PbSn3O4, sheet by DFT (PBEsol) -> lattice parameter a 4.066 Å, lattice parameter b 7.162 Å, average nearest-neighbor distance 2.199 Å, thickness between the outermost atoms 2.414 Å, minimum distance from Sn to its nearest neighbors 2.153 Å, maximum first-shell Sn–neighbour separation r_max 2.274 Å
Sc2GaAlO6 in R3, rhombohedral by MACE-MPA-0+D3(BJ) (machine-learned potential) -> lowest optical phonon frequency at Γ (imaginary shown as negative) 193.6 cm-1
AlB3N4 in Pmm2, orthorhombic by PBE+D3(BJ) -> lattice parameter a 2.639 Å, lattice parameter b 6.392 Å, cell length c 4.707 Å, D_calc 2.414 g/cm³, average nearest-neighbor distance 1.499 Å
Hf2Zr3O10 in R-3m, -1.5% biaxial strain in the (11-20) plane by DFT (PBE) -> cell length c 43.51 Å, D_calc 8.049 g/cm³, average nearest-neighbor distance 2.173 Å, minimum distance from O to its nearest neighbors 2.162 Å, maximum first-shell O–neighbour separation r_max 2.215 Å, perpendicular strain ε⊥ along the (11-20) normal 1.396 %
Bi2O2Se in I4/mmm by AM05 -> mean atomic volume 18.9 Å³/atom; vs measured: volume = 18.49 Å³/atom (diffraction)
InAl7P8 in R3m by DFT (PBE) (remark: doubtful: it includes the strain energy of another functional's geometry) -> enthalpy of formation -0.57 eV atom⁻¹
NaCaAsO4 in Pnma, orthorhombic, +3% (001) biaxial strain by DFT (PBE) -> maximum first-shell O–neighbour separation r_max 1.733 Å, perpendicular strain ε⊥ along the (001) normal -2.084 %
Al3NSb2 in I-4m2 by DFT (PBE) -> enthalpy of formation -0.09 eV atom⁻¹
RbLaTa2O7 in P4/mmm, +3% biaxial strain in the (110) plane by DFT (PBEsol) -> calculated energy gap 2.12 eV; vs measured: RbLaTa2O7 (P4/mmm): optical gap = 3.88 eV (roughly, at an unstated temperature, from a Tauc plot, on a powder)
lead monoselenide (PbSe) in Cmcm, orthorhombic by PET-MAD-S 1.6 (machine-learned potential) (remark: doubtful: it includes the strain energy of another functional's geometry) -> total-energy difference E − E_Pm-3m -222.1 meV/atom
ordered Ga0.8Al0.2As in Imm2, orthorhombic by PBE+D3 -> conduction-band effective mass 0.04 m_0
Y5Ni2Bi in I4/mcm, tetragonal, +1.2% (001) biaxial strain by DFT (PBEsol) -> elastic strain energy 1.586 meV/atom, mean in-plane stress σ∥ (positive = tensile) 0.854 GPa